EuTe (Fm-3m): theory against experiment

Debye temperature
- calculated, r2SCAN+rVV10: 194.3 K
- calculated, PET-OMat-S (machine-learned potential): 185.4 K
- calculated, DFT-PBEsol: 199.7 K
- measured: 189 K (single crystal, from elastic constants, from ultrasonic elastic constants at 77.6 K)
- measured: 134 K (NaCl type, diffraction, from X-ray Debye-Waller factors)

C44
- calculated, r2SCAN+rVV10: 14.95 GPa
- calculated, PET-OMat-S (machine-learned potential): 14.68 GPa
- calculated, DFT-PBEsol: 15.88 GPa
- measured: 16.3 GPa (77.6 K)

C12
- calculated, r2SCAN+rVV10: 5.79 GPa
- calculated, DFT-PBEsol: 3.81 GPa
- calculated, PET-OMat-S (machine-learned potential): 8.02 GPa
- measured: 6.7 GPa (single crystal, 77.6 K, ultrasonic velocities)

Formation energy
- calculated, PET-OMat-S (machine-learned potential): -1.719 eV/atom
- calculated, DFT-PBEsol: -1.704 eV/atom
- calculated, MACE-MPA-0 (machine-learned potential): -1.714 eV/atom
- measured: -389.9 kJ/mol, or -2.021 eV/atom (formation enthalpy, rock-salt, 298 K)

Lattice constant a
- calculated, DFT-PBEsol: 6.373 Å
- measured: 6.6 Å (NaCl type, 298 K)
- measured: 6.598 Å (298.15 K)
- measured: 6.597 Å

Bulk modulus
- calculated, r2SCAN+rVV10: 38.93 GPa
- calculated, PET-OMat-S (machine-learned potential): 35.02 GPa
- calculated, DFT-PBEsol: 40.06 GPa
- measured: 40 GPa

Density
- calculated, DFT-PBEsol: 7.174 g/cm³
- measured: 6.48 g/cm³
- measured: 6.45 g/cm³ (rock salt)

C11
- calculated, r2SCAN+rVV10: 105.2 GPa
- calculated, PET-OMat-S (machine-learned potential): 89.01 GPa
- calculated, DFT-PBEsol: 112.6 GPa
- measured: 93.6 GPa (77.6 K)

Band gap
- calculated, r2SCAN+rVV10: 0.00 eV
- calculated, DFT-PBEsol: 0.00 eV
- calculated, revPBE: 0.00 eV
- calculated, PBEsol+U: 0.00 eV
- calculated, DFT-r2SCAN: 0.00 eV
- calculated, DFT (LDA): 0.00 eV
- calculated, WC: 0.00 eV
- calculated, revPBE+U: 0.00 eV
- calculated, SCAN: 0.00 eV
- calculated, RPBE+U: 0.00 eV
- calculated, DFT-PBE: 0.00 eV
- calculated, r2SCAN+D4: 0.00 eV
- measured: 2.0 eV
- measured: 2.06 eV (1.7 K, 4f-5d, optical spectroscopy)

Volume
- calculated, MACE-MPA-0 (machine-learned potential): 34.74 Å³/atom
- calculated, r2SCAN+rVV10: 34.13 Å³/atom
- calculated, DFT-PBEsol: 32.35 Å³/atom
- calculated, PET-OMat-S (machine-learned potential): 35.2 Å³/atom
- measured: 35.68 Å³/atom (diffraction)